Task: estimate the PET-OMAD-S (machine-learned potential) result for YPd2Al (P63/mmc) (+2.25% shear strain between [11-20] and [1-100]) (remark: without LO-TO splitting).
Answer: highest phonon wavenumber at q = 0 (without LO–TO splitting) 298 cm^-1

Task: estimate the PET-OMat-S (machine-learned potential) result for Ti3MoRh2 (P4/mmm).
Answer: V/N 15.2 Å³/atom

Q: What does DFT-r2SCAN give for Ca2Zn3CdGa2Al2 (C2)?
A: The density of electronic states g(E) within roughly 0.4 eV on either side of the Fermi level is 0.316 states/eV per atom, the highest zone-center phonon frequency of the computed cell is 280.8 cm^-1 and the energy of mixing ΔE<sub>mix</sub> (reference states: CaZn<sub>2</sub>GaAl and CaCd<sub>2</sub>GaAl, both in space group Imm2) is 12.69 meV per atom.

Q: What does DFT-r2SCAN give for CaRhO<sub>6</sub>Br (P312)?
A: The lowest zone-centre optic mode frequency (negative when imaginary) is 186.1 cm^-1.

Q: What does PET-MAD-S 1.6+D3(BJ) (machine-learned potential) give for Cs2PdF3Cl (Amm2)?
A: The E<sub>f</sub> is -2.23 eV per atom.

Task: estimate the AM05 result for matlockite-type SrFI.
Answer: E<sub>f</sub> -3.01 eV per atom

Task: estimate the PBE0 result for lanthanum silver oxysulfide (Cmme).
Answer: calculated direct gap E<sub>g</sub>,dir 3.510 eV

Task: estimate the DFT-HSE06 result for NiCuIn<sub>4</sub> (P4/mmm).
Answer: lowest zone-centre optic mode frequency (negative when imaginary) 70.67 cm^-1

Task: estimate the optB88-vdW result for SrCu<sub>2</sub>SiS<sub>4</sub> (I-42m).
Answer: harmonic average of the effective mass of holes over crystal directions 0.746 m0

Q: What does DFT-PBEsol give for KAgO<sub>2</sub> (C2/c)?
A: The lowest zone-centre optic mode frequency (negative when imaginary) is 95.06 cm^-1.

Task: estimate the DFT-r2SCAN result for L12 TiCo3 (Pm-3m) (remark: doubtful).
Answer: V/N 11.5 Å³/atom
As measured, it has a volume of 11.80 Å³/atom (diffraction).

Task: estimate the HISS result for Sb2CrO2S3 (I4/mmm).
Answer: density of electronic states g(E) within roughly 0.2 eV on either side of the Fermi level 0.200 states/eV per atom, degree of spin polarisation around E<sub>F</sub> 36.71 % and maximum local spin moment 3.033 μB